Calculations on CaSrTi<sub>2</sub>O<sub>6</sub> in Amm2, #38 with MACE-MPA-0 (machine-learned potential) yield a volume of 12.2 Å³/atom.

With DFT-PBEsol, we obtain for MoSi<sub>2</sub>C<sub>3</sub> in P3m1, #156 (+0.5% isotropic strain within the (0001) plane) a strain normal to the (0001) plane of -0.229 %.

Calculations on a freestanding sheet of CdZnF<sub>4</sub> (+2.4% uniaxial strain along the shortest lattice vector) with PBE+SOC yield an ionization energy of 8.63 eV.

Calculations on TiNb2Mo3N6 in P3m1 with DFT-r2SCAN yield a lattice constant a of 2.884 Å, a lattice constant c of 17.04 Å, a density of 8.195 g/cm³, a mean distance to the nearest neighbour of 2.174 Å, a shortest distance from Ti to its first shell of neighbours of 2.118 Å and a longest distance from Ti to its first shell of neighbours of 2.141 Å.

Calculations on Sn<sub>2</sub>SSe in P4/mmm, #123 (at the lattice parameters of Cd<sub>2</sub>SSe) with DFT (LDA) (remark: without LO-TO splitting) yield a top optical phonon of 180 cm-1.

With DFT-PBEsol, we obtain for Al<sub>3</sub>Ga<sub>3</sub>N<sub>4</sub>As<sub>2</sub> in Amm2, #38 (external pressure of 5 GPa) a volume of 14.0 Å³/atom.

Calculations on CdHgZn<sub>2</sub>Te<sub>4</sub> in Cm, #8 with DFT-PBE yield a hole mass (harmonic mean over directions) of 0.110 m_e.

Calculations on tetragonal CsAuI<sub>3</sub> (-2.4% isotropic strain within the (100) plane) with MACE-MPA-0+D3(BJ) (machine-learned potential) yield an energy relative to the unstrained cell of 3.572 meV/atom and a mean in-plane stress, positive in tension of -0.604 GPa.

Calculations on BiPd in P6<sub>3</sub>/mmc, #194 with DFT-PBEsol yield a volume of 22.1 Å³/atom. Experimentally, BiPd (P63/mmc) has a volume of 22.04 Å³/atom (diffraction).

Calculations on CuInW<sub>2</sub>O<sub>8</sub> in P2, #3 with DFT-PBEsol yield a volume of 11.6 Å³/atom. Experiment gives CuInW2O8 (C2/c) a volume of 11.68 Å³/atom (diffraction).

With PET-MAD-S 1.6 (machine-learned potential), we obtain for TiGe in Fm-3m (on the lattice of ZrGe) a longitudinal speed of sound in a polycrystal of 3.733 km/s, a transverse speed of sound in a polycrystal of 1.875 km/s and an elastic Debye temperature of 229.1 K.

Calculations on Ta<sub>3</sub>Nb<sub>2</sub>C<sub>5</sub> in R-3m, #166 (-1% isotropic strain within the (0001) plane) with DFT-PBEsol yield a strain normal to the (0001) plane of 0.726 %.

Calculations on Na2Cd3Te4 in P-43m with PBE+D3(BJ) yield a bulk modulus of 31 GPa.

Calculations on MgZn<sub>4</sub>O<sub>5</sub> in C2/m, #12 (-1.5% isotropic strain within the (001) plane) with r²SCAN0 yield a computed band gap of 4.44 eV. Experiment gives Mg0.2Zn0.8O (wurtzite, P63mc) a band gap of 3.58 eV (film, 300 K, UV-Vis transmittance and reflectance).

With PET-OMAD-S (machine-learned potential), we obtain for orthorhombic tridymite (silicon dioxide) in C222<sub>1</sub>, #20 (-3% uniaxial strain parallel to [010]) an energy relative to the unstrained cell of 2.466 meV/atom and a uniaxial stress, positive in tension of -1.501 GPa.

With PET-MAD-S 1.6 (machine-learned potential), we obtain for MgS (magnesium sulphide) in P6<sub>3</sub>mc, #186 (-1.5% isotropic strain within the (0001) plane) a volume of 22.3 Å³/atom. Experiment gives unstrained MgS (Fm-3m) a volume of 17.61 Å³/atom (diffraction).

With DFT-PBEsol, we obtain for YAl<sub>2</sub>Si<sub>2</sub> in P-3m1, #164 (external pressure of 4 GPa) a change in volume of -4.279 %.

With DFT-r2SCAN, we obtain for cubic diamond (carbon) (-1% isotropic strain within the (001) plane) a hole mass (harmonic mean over directions) of 0.313 m_e. In experiments on C (diamond, Fd-3m), the hole mass is 1.1 m_e (single crystal, 1e+16 carriers per cm³, 300 K, type IIb, p-type, optical).

With GLLB-SC, we obtain for PbTe (lead(II) telluride) in P6<sub>3</sub>/mmc, #194 a hole mass (harmonic mean over directions) of 0.254 m_e. Experimentally, PbTe (halite, Fm-3m) has a hole mass of 0.14 m_e (density-of-states).

With DFT-PBE, we obtain for GeBi<sub>2</sub>S<sub>2</sub>Te<sub>2</sub> in I-4m2, #119 a density of 6.686 g/cm³, a mean distance to the nearest neighbour of 2.862 Å, a lattice constant a of 6.019 Å, a lattice constant c of 11.11 Å and a mean distance from the Bi site to its 6 nearest neighbours of 3.014 Å.

Calculations on Pb<sub>4</sub>MnS<sub>2</sub>Te<sub>3</sub> in C2/m, #12 with DFT-PBEsol yield a largest spin moment on one atom of 4.192 μB.

With r²SCAN+D3(BJ), we obtain for BeZn<sub>2</sub>S<sub>2</sub>Te in Imm2, #44 (remark: doubtful: it includes the strain energy of another functional's geometry) an energy of formation of -0.82 eV/atom.

With revPBE, we obtain for wurtzite magnesium telluride (+1% isotropic strain within the (0001) plane) a mean electron mass of 0.18 m_e.

With DFT-PBE, we obtain for Zn2SnPCl3 in P4/mmm a density of states within about 0.2 eV of the Fermi level of 0.168 states/eV per atom.

With rVV10, we obtain for the niobium tungsten telluride NbWTe4 in #187 an energy of formation of -0.16 eV/atom.

Calculations on In<sub>2</sub>Te<sub>3</sub> (diindium tritelluride) in C2/m, #12 with PBE+D3(BJ) yield a density of 6.595 g/cm³, a mean distance to the nearest neighbour of 2.909 Å, a lattice constant a of 16.41 Å, a lattice constant b of 4.202 Å, a lattice constant c of 8.980 Å and a β of the conventional cell of 95.20 °. In the lab, In2Te3 (fcc, F-43m) shows a density of 5.78 g/cm³.

Calculations on ScSb3Se4Te2 in R3m (+1% uniaxial strain along [0001]) with PBE+D3(BJ) yield a lattice constant a of 4.038 Å, a lattice constant c of 57.91 Å, a density of 5.977 g/cm³, a mean distance to the nearest neighbour of 2.850 Å, a shortest distance from Sc to its first shell of neighbours of 2.669 Å and a longest distance from Sc to its first shell of neighbours of 2.840 Å.

Calculations on Pb<sub>2</sub>SSe in R-3m, #166 with rSCAN yield an energy relative to the C2/m structure of -1.53 meV/atom.

Calculations on RuCoSi<sub>4</sub> in P4/mmm, #123 with DFT-r2SCAN yield a volume of 13.6 Å³/atom.

Calculations on In<sub>2</sub>NAs in R3m, #160 (-1% isotropic strain within the (0001) plane) with PET-OMat-S (machine-learned potential) yield a lowest optical phonon at the zone centre (negative if imaginary) of 53.24 cm⁻¹.

With r²SCAN+rVV10, we obtain for GaAlNSb in P3m1 (remark: doubtful) a mean Fermi velocity of 4.534 10⁵ m/s.

With PET-MAD-S 1.6 (machine-learned potential), we obtain for W<sub>2</sub>Nb<sub>3</sub> in Fmmm, #69 a volume of 17.3 Å³/atom.